DFT results

DFT-PBEsol run on LiInHf2O6 (lithium indium hafnium oxide) [#146], uniaxially strained by -2% along [0001] finished: mean lateral strain ε_lat = 0.368 %
PET-OMAD-S (machine-learned potential) run on HfPtSi [Pnma], +1% biaxial strain in the (001) plane finished: atomic volume = 16.0 Å^3/atom; vs observed: unstrained HfPtSi (Pnma): volume = 15.91 Å³/atom (diffraction)